DFT results

[HSE06 hybrid DFT] HgAg2GeS4 [No. 121], -3% biaxial strain in the (001) plane, other dimensions held: calculated smallest direct gap = 1.429 eV, energy relative to the unstrained cell = 17.50 meV/atom, mean in-plane stress, positive in tension = -4.284 GPa
[HISS] SnPbNa2Cl6 [No. 146]: calculated smallest direct gap = 4.654 eV
[r²SCAN+rVV10] BaLa2SnO6 [R3], on the lattice of SrLa2SnO6: calculated smallest direct gap = 4.499 eV
[HSE06 hybrid DFT] HfCdAu2Se2Te2 [No. 42], on the lattice of Ag2CdHfSe2Te2: calculated smallest direct gap = 1.336 eV
[HSE06 hybrid DFT] Al3In2P4As [No. 160], on the lattice of In2Ga3P4As: calculated smallest direct gap = 1.776 eV
[WC] TaRhSn [F-43m], +1.5% biaxial strain in the (001) plane: calculated smallest direct gap = 1.227 eV
[HSE06 hybrid DFT] LaCaNaBr6 [No. 143], on the lattice of NaSrLaBr6: calculated smallest direct gap = 5.133 eV
[HSEsol] Pt3CdO6 [Cmmm], on the lattice of Pt3ZnO6: calculated smallest direct gap = 1.328 eV
[MS2] NaKTeBr6 [No. 149], +1% uniaxial strain along [11-20], other dimensions held: calculated smallest direct gap = 2.774 eV
[HISS] SnCoMnTi [No. 216], -1.5% biaxial strain in the (001) plane: calculated smallest direct gap = 1.788 eV, energy relative to the unstrained cell = 8.461 meV/atom, mean in-plane stress, positive in tension = -6.910 GPa
[MN15] InGa3Te3S [P3m1], +1% biaxial strain in the (0001) plane: calculated smallest direct gap = 2.224 eV
[B1WC] Pb5S4Se [No. 12]: calculated smallest direct gap = 0.920 eV
[HISS+SOC] Ti2HgCl4 [C2/m]: calculated smallest direct gap = 0.947 eV
[r2SCAN meta-GGA] zirconium germanate (ZrGeO4) [No. 65], +0.8% biaxial strain in the (010) plane: calculated smallest direct gap = 1.845 eV
[r2SCAN meta-GGA] Sc3O4Br [No. 123]: calculated smallest direct gap = 2.169 eV
[B1WC] ThSrBr6 [No. 148]: calculated smallest direct gap = 5.489 eV
[r²SCAN+D3(BJ)-ATM+SOC] Cd3Mg2SeTe4 [I-4m2], at 2 GPa: calculated smallest direct gap = 1.506 eV
[HSE06 hybrid DFT] CuGaCl4 [I-4]: calculated smallest direct gap = 3.943 eV
[HSE06 hybrid DFT] α-cristobalite silicon dioxide [No. 92], +1% uniaxial strain along [001]: calculated smallest direct gap = 7.379 eV, energy relative to the unstrained cell = 0.218 meV/atom, uniaxial stress, positive in tension = 0.510 GPa; vs expt.: unstrained SiO2 (P42/mnm): optical gap 8.75 eV (single crystal, 290 K, optical absorption threshold)
[PBE0] magnesia (MgO) [No. 225], +0.8% uniaxial strain along [110]: calculated smallest direct gap = 7.150 eV; vs expt.: unstrained MgO (Fm-3m): band gap 7.77 eV (reflectance)
[HSE06 hybrid DFT] BSiPN4 [No. 146], +3% biaxial strain in the (10-10) plane: calculated smallest direct gap = 5.808 eV
[PBE0] CdZnSeTe [R3m]: calculated smallest direct gap = 2.264 eV
[DFT-LDA] Al3BP3As [No. 25]: calculated smallest direct gap = 0.604 eV
[r²SCAN0] Cs2NaKSe2 [No. 99]: calculated smallest direct gap = 3.232 eV, median energy of the optical transitions = 6.831 eV